DFT results

We ran r2SCAN+U on monoclinic platinum vanadium oxide (Pt7VO16) (space group No. 12) and found that its E_form is -0.95 eV/atom.
Experiment gives B2Ba3O12Ti3 (P-62m) a volume of 13.03 Å³/atom (diffraction). When hexagonal B2Ba3O12Ti3 (space group No. 189) is calculated with r2SCAN, the volume is 12.8 Å3/atom.